Simulation summary

According to DFT (PBEsol), ordered AgTa0.5Nb0.5O3 (space group R-3) has a Debye temperature (elastic) of 424.8 K. According to DFT (PBE), Co3 Fe2 Pt2 (space group I4/mmm) (+3% (100) biaxial strain) has a mean atomic volume of 13.3 A^3/atom. At the DFT-LDA level, Cu3 S2 Se2 Ta1 (space group Cmm2) (+2% (001) biaxial strain) shows an E(ε) − E(0) of 5.469 meV atom⁻¹ and an average in-plane stress (tensile positive) of 2.197 GPa. At the DFT (r2SCAN) level, Ir1 O4 Ta1 (space group P2_1/c) (under 10 GPa pressure) shows a distance from Ta to its farthest first-shell neighbor of 2.012 Å and a volume change of -3.044 %. At the DFT (PBEsol) level, cubic double perovskite Ba2YNbO6 (+1.5% (110) biaxial strain) shows an E(ε) − E(0) of 5.719 meV atom⁻¹ and an average in-plane stress (tensile positive) of 3.978 GPa. At the SevenNet-l3i5 (machine-learned potential) level, C2 Mo1 Si1 (space group P6_3mc) shows a formation energy per atom of 0.20 eV per atom. At the GLLB-SC level, Ge1 O2 (space group C222_1) (remark: doubtful) shows a direction-averaged hole mass m_h (harmonic mean) of 4.721 m₀. At the DFT (PBEsol) level, hexagonal close-packed Pd (+2% (10-10) biaxial strain) shows a density of states N(E) averaged over approximately E_F ± 0.2 eV of 2.194 states/eV per atom, an avg. Fermi velocity v_F of 2.663 10⁵ m/s, an E(ε) − E(0) of 7.387 meV atom⁻¹ and an average in-plane stress (tensile positive) of 4.565 GPa. At the DFT (r2SCAN) level, C1 Ta1 (space group P6_3/mmc) shows a density of states N(E) averaged over approximately E_F ± 0.2 eV of 0.422 states/eV per atom. According to DFT (PBEsol), cubic CsPbF3 (space group Pm-3m) (+1.5% strain along [001], no Poisson relaxation) has a direction-averaged hole mass m_h (harmonic mean) of 0.326 m₀, an E(ε) − E(0) of 0.983 meV atom⁻¹ and a uniaxial stress σ (positive in tension) of 1.291 GPa. At the DFT (PBEsol) level, F3 Rb1 Zn1 (space group Pm-3m) shows a mean atomic volume of 13.8 A^3/atom. When F3 Rb1 Zn1 (P63/mmc) is measured, the volume is 14.50 Å³/atom (diffraction). According to DFT-LDA, Mn1 Ni1 Rh1 Sn1 (space group F-43m) has a density of states N(E) averaged over approximately E_F ± 0.2 eV of 0.769 states/eV per atom, an avg. Fermi velocity v_F of 3.845 10⁵ m/s, a spin polarisation near the Fermi level of -31.14 % and a highest spin magnetic moment among all atomic sites of 3.439 Bohr magnetons. According to MS2, B2 NiAl (-3% (110) biaxial strain) has a density of states N(E) averaged over approximately E_F ± 0.2 eV of 0.394 states/eV per atom, an avg. Fermi velocity v_F of 7.244 10⁵ m/s, an E(ε) − E(0) of 25.25 meV atom⁻¹ and an average in-plane stress (tensile positive) of -13.32 GPa. According to DFT (PBEsol), Al1 Co3 (space group Pmmn) has a density of states N(E) averaged over approximately E_F ± 0.2 eV of 1.235 states/eV per atom, a spin polarisation near the Fermi level of -64.98 % and a highest spin magnetic moment among all atomic sites of 1.251 Bohr magnetons. At the PET-MAD-S 1.6 (machine-learned potential) level, Ca3Zr3Sn2C2 (space group P-4m2) shows a lowest q = 0 optical phonon frequency ν_opt (minus sign if imaginary) of -116.6 cm⁻¹. According to EAM (force field), Fe2Pt3Ni3 (space group P4mm) has a mean atomic volume of 12.2 A^3/atom. According to RPBE, Ir1 O4 Rh1 (space group Pmn2_1) (uniaxially strained by +0.75% along [100]) has a density of states N(E) averaged over approximately E_F ± 0.4 eV of 0.513 states/eV per atom. According to TPSS, Ba2SnPbO6 (space group P4/mmm) (P4/mmm order with 67% unlike pairs) (remark: doubtful: it includes the strain energy of another functional's geometry) has an energy relative to the ordered Fm-3m structure of 3.791 meV atom⁻¹. According to DFT (PBE), Ni4 Pd3 Si1 (space group Pm) (same cell size and shape as Ni4SiGe3) has a density of states N(E) averaged over approximately E_F ± 0.2 eV of 1.159 states/eV per atom, a spin polarisation near the Fermi level of -27.94 % and a highest spin magnetic moment among all atomic sites of 0.415 Bohr magnetons. At the rev-vdW-DF2 level, Al4 N8 Sc3 Y1 (space group R-3m) shows a direction-averaged hole mass m_h (harmonic mean) of 0.468 m₀. At the DFT (r2SCAN) level, N3 Nb2 Ti1 (space group P-3m1) (same cell size and shape as HfNb2N3) shows a mean nearest-neighbour distance of 2.213 Å and a Ti-site bond length averaged over the 6 nearest neighbours of 2.181 Å. According to DFT-LDA, Al1 As2 Ga2 Sb1 (space group I-4m2) has a calculated minimum direct energy gap of 0.337 eV. According to DFT (PBEsol), ordered In0.5Al0.5N (space group P3m1) (uniaxially strained by +2.25% along [1-100]) (remark: doubtful) has an average high-frequency dielectric constant of 6.441 and a directionally averaged long-wavelength refractive index of 2.538. According to PET-OMat-S (machine-learned potential), Hf1 N4 Nb2 W1 (space group P2/m) has a G_Hill of 82.67 GPa, an isotropic Young's modulus in the Voigt–Reuss–Hill (VRH) scheme of 226.4 GPa, a Hill-averaged Poisson ratio of 0.369, a longitudinal sound velocity v_l (polycrystalline) of 5.917 km s⁻¹, an isotropic aggregate V_S of 2.695 km s⁻¹ and a Debye temperature (elastic) of 406.5 K. At the DFT (PBEsol) level, ordered Mg0.5Zn0.5SiO3 (space group R3) (+1.5% (10-10) biaxial strain) (remark: doubtful) shows a direction-averaged hole mass m_h (harmonic mean) of 2.574 m₀. According to DFT (PBE), Si1 Ti1 (space group Cmmm) (+2% strain along [010], no Poisson relaxation) has a lowest q = 0 optical phonon frequency ν_opt (minus sign if imaginary) of 105.2 cm⁻¹. According to PET-MAD-S 1.6 (machine-learned potential), Cu3Au-type Pt3In has a bulk elastic modulus of 178 GPa. According to DFT (PBEsol), Al1 Co1 Cu1 (space group Imma) (under 12 GPa pressure) has a distance from Co to its farthest first-shell neighbor of 2.308 Å and a volume change of -6.122 %. At the DFT (PBE) level, Hf3Zr2S10 (space group C2/m) (+2% uniaxial strain along [010], other dimensions held) shows a direction-averaged hole mass m_h (harmonic mean) of 0.713 m₀. At the DFT (PBEsol) level, Ag1 Al1 Hf2 O6 (space group P4/mmm) (remark: doubtful: it includes the strain energy of another functional's geometry) shows a formation energy per atom of -2.24 eV per atom. At the PBE+D3(BJ) level, Mo2 Re1 S8 Ti1 (space group P3m1) (+1% (0001) biaxial strain) shows a relative change in the (0001) interplanar spacing of -0.309 %. At the MS2 level, NaSb (space group P63/mmc) shows a calculated E_g of 0.00 eV. When NaSb (monoclinic, P21/c) is measured, the band gap is 0.8 eV (approximate).